Simulation summary

| crystal | space group | theory | remark | result | measured |
|---|---|---|---|---|---|
| Ag2Cl6S | C2/m, no. 12 | r2SCAN | without LO-TO splitting | ω_max(Γ) 301 cm⁻¹ | - |
| CuO2Rb | Cmcm, no. 63 | PBEsol | - | average volume per atom 19.2 Å3/atom | volume = 19.50 Å³/atom (diffraction) |
| AlIn2Sc | I-4m2, no. 119 | r2SCAN | - | density 5.914 g cm⁻³; ⟨dNN⟩ 2.988 Å; cell length a 4.226 Å; c 9.482 Å; average distance from the Sc site to its 12 nearest neighbors 3.113 Å | - |
| WTiZr2S8 | C2/m | HSE06 | - | average volume per atom 21.1 Å3/atom | - |